Simulation summary

B2 AuTi | RPBE | average volume per atom: 18.1 A^3/atom; vs expt.: volume 17.23 Å³/atom (diffraction)
Mo3P [I-42m], +0.5% biaxial strain in the (001) plane | PET-OMAD-S (machine-learned potential) | average volume per atom: 14.3 A^3/atom; vs expt.: unstrained Mo3P (I-42m): volume 14.46 Å³/atom (173 K, diffraction)